WNb₂Ta₃ [Cmmm] | WC (remark: doubtful: it includes the strain energy of another functional's geometry) | mixing enthalpy with respect to Cmmm Nb₅W and Cmmm Ta₅W -5.902 meV atom⁻¹
Sn₂Mn [P4/mmm] | DFT (PBEsol) (remark: not the ground state; without LO-TO splitting) | highest Γ-point phonon frequency 213 cm⁻¹
K₄SiCN₄ [C2/m] | r2SCAN+SOC (remark: doubtful: it includes the strain energy of another functional's geometry) | formation energy from the elements -0.4 eV/atom
InAuAg₂ [P4/mmm] | HSE12s | near-Fermi-level density of states (DOS, window half-width ≈ 0.2 eV) 0.239 states/eV per atom | average Fermi velocity 14.18 10⁵ m/s
BiScO₃ [Cc] | MACE-MPA-0 (machine-learned potential) | mean atomic volume 14 Å³ per atom; vs measured: BiScO3 (C2): volume = 13.73 Å³/atom (diffraction)
zircon-type ScAsO4 [I41/amd] | DFT (PBEsol) | formation energy from the elements -2.3 eV/atom
TiSn₂Se₄S₂ [C2/m] | r2SCAN+D3(BJ) | mean Sn-site bond distance (CN = 6) 2.652 angstrom
In₂SbBi [I4̄2d] | MACE-MPA-0 (machine-learned potential) (remark: without LO-TO splitting) | highest Γ-point phonon frequency 167 cm⁻¹
TlCdCsF₄ [I4mm], cell parameters taken from CsMgTlF₄ | DFT (PBEsol) (remark: without LO-TO splitting) | highest Γ-point phonon frequency 606 cm⁻¹
MgZn7S6O2 [P3m1] | r2SCAN+D4 | conduction-band effective mass 0.21 mₑ
TaV3Ge2C2 [P3m1] | r2SCAN+SOC | mean atomic volume 12 Å³ per atom
W₂NbSi₆ [C222] | DFT (PBEsol) (remark: without LO-TO splitting) | highest Γ-point phonon frequency 429 cm⁻¹